Cu4Al3Sb(SO4)8 (space group C2/m, #12) | DD-r2SCANH with spin-orbit coupling | theoretical E_gap: 6.0 eV
ilmenite-type CuVO3 (space group R-3, #148) | r2SCAN+U | theoretical E_gap: 1.1 eV
K3IrO4 (potassium iridium oxide) (space group I4/mmm, #139) | DFT (r2SCAN) | theoretical E_gap: 0.3 eV
spinel Y2CdSe4 (space group Fd-3m, #227) | G0W0 with spin-orbit coupling | theoretical E_gap: 1.9 eV
Ca-Pt-Ga compound Ca2Pt2Ga (space group C2/c, #15) | DFT (LDA) | theoretical E_gap: 0.0 eV
ZnMn2Te4 (zinc manganese telluride) (space group Fd-3m, #227) | DFT (r2SCAN) | theoretical E_gap: 0.0 eV
K4Zr5O12 (space group P-3m1) | DD-r2SCANH with spin-orbit coupling | theoretical E_gap: 5.8 eV
Bi3SbO7 (space group P-1, #2) | hybrid DFT (HSE06) | theoretical E_gap: 3.6 eV [expt.: band gap 2.71 eV (powder, UV-vis diffuse reflectance)]
Sn2Sb2Se4S (space group P-3m1, #164) | HSE06+D3 | theoretical E_gap: 0.2 eV
Y-Pt compound Y3Pt5 (space group P-62m, #189) | DFT (r2SCAN) | theoretical E_gap: 0.0 eV
SrBi2O4 (strontium bismuth oxide) (space group C2/m, #12) | hybrid DFT (HSE06) | theoretical E_gap: 3.7 eV
Sr6Ge2O (space group P21/c) | hybrid DFT (HSE06) | theoretical E_gap: 0.7 eV
Sr2LuNbO6 (space group P21/c) | DFT (r2SCAN) | theoretical E_gap: 3.6 eV
Mg3ZnTe4 (magnesium zinc telluride) (space group Pmn2_1, #31) | hybrid DFT (HSE06) | theoretical E_gap: 3.0 eV
PbCu2HgSeS3 (space group Cm) | hybrid DFT (HSE06) | theoretical E_gap: 0.0 eV
ZnGa2S4 (zinc gallium sulfide) (space group P-42m, #111) | an optimally tuned hybrid with spin-orbit coupling | theoretical E_gap: 3.7 eV
SiAs4Se8 (space group P-1, #2) | hybrid DFT (HSE06) | theoretical E_gap: 1.7 eV
Sr6ZrO8 (strontium zirconium oxide) (space group Fm-3m, #225) | hybrid DFT (HSE06) | theoretical E_gap: 5.4 eV
Y247 (Ba4Y2Cu7O15) | hybrid DFT (HSE06) | theoretical E_gap: 0.0 eV
Zn2InSbO6 (space group R3, #146) | hybrid DFT (HSE06) | theoretical E_gap: 3.1 eV
Ba2Hf3Nb4O18 (barium hafnium niobium oxide) (space group P2_1/c, #14), start: r²SCAN | GW (G₀W₀@r2SCAN) | theoretical E_gap: 5.4 eV
CaTi2SnO6 (calcium titanium tin oxide) (space group Amm2, #38) | hybrid DFT (HSE06) | theoretical E_gap: 2.9 eV
BiNbO4 (space group Pnna) | G0W0 with spin-orbit coupling | theoretical E_gap: 4.3 eV [expt.: band gap 3.08 eV (powder, diffuse reflectance)]
half-Heusler ScPdSb (space group F-43m) | hybrid DFT (HSE06) | theoretical E_gap: 0.5 eV [expt.: band gap 0.23 eV]